DFT results

Compound & Space group & System & Functional & Remark & Highest optical phonon frequency at Γ [cm-1] & observed \\
\hline
TiIrO3 & R3 & - & PET-OMat-S (machine-learned potential) & without LO-TO splitting & 534 & - \\
MgCdCl4 & - & sheet & DFT (PBEsol) & without LO-TO splitting & 331 & - \\
wurtzite InN & P63mc & - & SevenNet-0 (machine-learned potential) & without LO-TO splitting & 532 & InN (F-43m): highest zone-centre phonon 457 cm⁻¹ (film, Raman scattering) \\
cubic strontium titanate & Pm-3m, #221 & uniaxially strained by +1.2% along [110] & DFT (PBEsol) & without LO-TO splitting & 534 & unstrained SrTiO3 (cubic perovskite, Pm-3m): highest zone-centre phonon 546.1 cm⁻¹ (single crystal, 300 K, FTIR reflectivity) \\
Cs$_{2}$Zn$_{3}$N$_{2}$Se & P6/mmm, #191 & - & SevenNet-l3i5 (machine-learned potential) & without LO-TO splitting & 760 & - \\
Sn$_{2}$SiGeO$_{8}$ & Immm, #71 & (001)-plane biaxial strain: +2% & DFT (PBE) & without LO-TO splitting & 745 & - \\
CdHgSeTe & Pmm2 & - & DFT-LDA & without LO-TO splitting & 180 & - \\
TaGe & F-43m, #216 & - & r2SCAN meta-GGA & without LO-TO splitting & 243 & - \\
ordered Mg$_{0.5}$Zn$_{0.5}$Se & R-3m, #166 & external pressure of 1.5 GPa & DFT-LDA & doubtful; without LO-TO splitting & 288 & - \\
Mg$_{4}$CdZnO$_{6}$ & P2/m, #10 & - & PET-OMat-S (machine-learned potential) & without LO-TO splitting & 591 & - \\
boron nitride & Fmm2, #42 & uniaxially strained by -1% along [001] & rev-vdW-DF2 & without LO-TO splitting & 1370 & unstrained BN (hexagonal, AA' stacking, P63/mmc): highest zone-centre phonon 1366 cm⁻¹ (Raman spectroscopy) \\
rutile germanium dioxide & P4$_{2}$/mnm, #136 & - & DFT-LDA & without LO-TO splitting & 852 & highest zone-centre phonon 870 cm⁻¹ (rutile, single crystal, nonpolarized backscattering Raman) \\
ScGaAl2N4 & P4mm & -3% uniaxial strain along [100] & DFT (PBE) & without LO-TO splitting & 719 & - \\
ScGaS2Se & P2/m & - & DFT (PBEsol) & without LO-TO splitting & 362 & - \\
rock-salt zirconium nitride & - & - & r2SCAN meta-GGA & without LO-TO splitting & 488 & - \\
molybdenum & P6$_{3}$/mmc, #194 & - & MACE-MPA-0 (machine-learned potential) & without LO-TO splitting & 218 & - \\
ordered Ge$_{0.75}$Si$_{0.25}$ & P3m1, #156 & applied [0001]–[11-20] shear of +2.25% & GFN1-xTB (tight binding) & without LO-TO splitting & 327 & - \\
LaNbC2 & P4/mmm & - & DFT (PBE) & without LO-TO splitting & 575 & - \\
berndtite (tin disulfide) & P-3m1, #164 & - & PET-OMAD-S+D3(BJ) (machine-learned potential) & without LO-TO splitting & 335 & highest zone-centre phonon 339 cm⁻¹ (single crystal, room-temperature far-infrared reflectivity) \\
Na3PO4 & I-42m & - & DFT-LDA & without LO-TO splitting & 992 & - \\
ordered Cd$_{0.5}$Zn$_{0.5}$Te & P3m1, #156 & (0001)-plane biaxial strain: +1.5% & PBEsol+D3 & without LO-TO splitting & 189 & - \\
ordered AlP$_{0.5}$As$_{0.5}$ & P-4m2, #115 & applied [100]–[001] shear of +3% & DFT (PBE) & without LO-TO splitting & 406 & - \\
gallium(II) sulfide & R3m, #160 & using the GaSe cell parameters & PET-MAD-S 1.6+D3(BJ) (machine-learned potential) & without LO-TO splitting & 333 & GaS (3-layer polytype, R3m): highest zone-centre phonon 358.7 cm⁻¹ (nanostructure, Raman) \\
germanium nitride & P31c, #159 & - & DFT (PBEsol) & without LO-TO splitting & 876 & Ge3N4 (Fd-3m): highest zone-centre phonon 854 cm⁻¹ (polycrystal, Raman) \\
Pb$_{3}$HfTi$_{2}$O$_{9}$ & P4/mmm, #123 & - & MACE-MPA-0+D3(BJ) (machine-learned potential) & without LO-TO splitting & 785 & - \\
ordered Mg$_{0.5}$Zn$_{0.5}$Cl$_{2}$ & P2/m, #10 & - & PBE+D3(BJ) & without LO-TO splitting & 332 & - \\
CaZnAsI & P3m1 & - & PBE+D3(BJ) & without LO-TO splitting & 273 & - \\
hexagonal close-packed lutetium & - & - & DFT (PBE) & without LO-TO splitting & 122 & - \\
ScGa$_{2}$N$_{3}$ & Imm2, #44 & - & r2SCAN meta-GGA & without LO-TO splitting & 647 & - \\
YGaAlN$_{3}$ & Imm2, #44 & - & MACE-MPA-0 (machine-learned potential) & without LO-TO splitting & 571 & - \\
Zn3SeTe2 & I-4m2 & - & Stillinger-Weber (force field) & without LO-TO splitting & 308 & - \\
HfZr$_{2}$N$_{3}$ & I4/mmm, #139 & - & DFT (PBEsol) & without LO-TO splitting & 520 & - \\